{"compound": "SiC3", "space_group": "R3m", "method": "MEAM (force field)", "volume [Å³ per atom]": 7}
{"compound": "Al2PSb", "space_group": "Pmm2", "method": "PET-OMat-S (machine-learned potential)", "volume [Å³ per atom]": 25}
{"compound": "Ba3EuO4", "space_group": "Pm-3m", "method": "PBE", "volume [Å³ per atom]": 20}
{"compound": "TiVO4", "space_group": "Cmmm", "method": "PBE", "volume [Å³ per atom]": 10}
{"compound": "In2Sc3N5", "space_group": "I4/mmm", "method": "PET-OMat-S (machine-learned potential)", "volume [Å³ per atom]": 12}
{"compound": "LaSi2", "space_group": "Fddd", "method": "LDA", "volume [Å³ per atom]": 21}
{"compound": "Hf2SrPbO6", "space_group": "P4/mmm", "method": "r2SCAN", "volume [Å³ per atom]": 14}
{"compound": "TiZrSr2O6", "space_group": "I4/m", "method": "r2SCAN", "volume [Å³ per atom]": 13}
{"compound": "ZnCd3Se2Te2", "space_group": "P3m1", "method": "Stillinger-Weber (force field)", "volume [Å³ per atom]": 29}
{"compound": "stage-2 LiC12", "method": "PBE+D3(BJ)", "volume [Å³ per atom]": 9}
{"compound": "wurtzite InP", "space_group": "P63mc", "method": "Vashishta (force field)", "volume [Å³ per atom]": 26, "observed": "InP (F-43m): volume = 25.03 Å³/atom (diffraction)"}
{"compound": "SiGeC14", "space_group": "Imm2", "method": "PBE", "volume [Å³ per atom]": 7}
{"compound": "TiZrSi4", "space_group": "F222", "method": "PET-OMAD-S (machine-learned potential)", "volume [Å³ per atom]": 15}
{"compound": "HfSSe", "space_group": "P3m1", "method": "CHGNet 0.3.0+D3(BJ) (machine-learned potential)", "volume [Å³ per atom]": 23}
{"compound": "C", "space_group": "R-3m", "method": "rev-vdW-DF2", "volume [Å³ per atom]": 9, "observed": "C (Fd-3m): volume = 5.67 Å³/atom (283 K, diffraction)"}
{"compound": "BaSrTi2O6", "space_group": "I4mm", "method": "r2SCAN", "volume [Å³ per atom]": 12}
{"compound": "NbAs", "space_group": "I4_1md", "method": "LDA", "volume [Å³ per atom]": 17, "observed": "volume = 17.39 Å³/atom (diffraction)"}
{"compound": "NbFeO4", "space_group": "Cmmm", "method": "PBEsol", "remark": "not the ground state", "volume [Å³ per atom]": 11, "observed": "NbFeO4 (P2/c): volume = 10.82 Å³/atom (diffraction)"}
{"compound": "ScInGa2Al4N8", "space_group": "I4mm", "method": "PBE", "volume [Å³ per atom]": 10}
{"compound": "IrBa2O4", "space_group": "I4/mmm", "method": "r2SCAN", "volume [Å³ per atom]": 15}
{"compound": "NbTaSc2O8", "space_group": "Cm", "method": "LDA", "volume [Å³ per atom]": 12}
{"compound": "marcasite-type NiSb2", "method": "PBE", "volume [Å³ per atom]": 22, "observed": "volume = 19.00 Å³/atom (diffraction)"}
{"compound": "La9Pd4Pt2", "space_group": "P1", "method": "PBEsol", "volume [Å³ per atom]": 27}
{"compound": "half-Heusler ZnLiAs", "method": "PET-OMAD-S+D3(BJ) (machine-learned potential)", "volume [Å³ per atom]": 16}
{"compound": "NiCoSrBaO5", "space_group": "Pmmm", "method": "PBE", "volume [Å³ per atom]": 13}
{"compound": "InAlTe2", "space_group": "P-6m2", "method": "vdW-DF-C09", "volume [Å³ per atom]": 33}
{"compound": "CaIrS3", "space_group": "Cmcm", "method": "PBE", "volume [Å³ per atom]": 19}
{"compound": "Ti2Co3Ga", "space_group": "P63/mmc", "method": "PBE", "volume [Å³ per atom]": 13}
{"compound": "Ni2TlSe2", "space_group": "I4/mmm", "method": "MACE-MPA-0 (machine-learned potential)", "volume [Å³ per atom]": 20, "observed": "volume = 20.28 Å³/atom (diffraction)"}
{"compound": "Al2AsP", "space_group": "P-4m2", "method": "PET-MAD-S 1.6+D3(BJ) (machine-learned potential)", "volume [Å³ per atom]": 21}
{"compound": "NbTa3C4", "space_group": "Pm-3m", "method": "r2SCAN", "volume [Å³ per atom]": 11}
{"compound": "In2AsSb", "space_group": "P-4m2", "method": "LDA", "volume [Å³ per atom]": 31}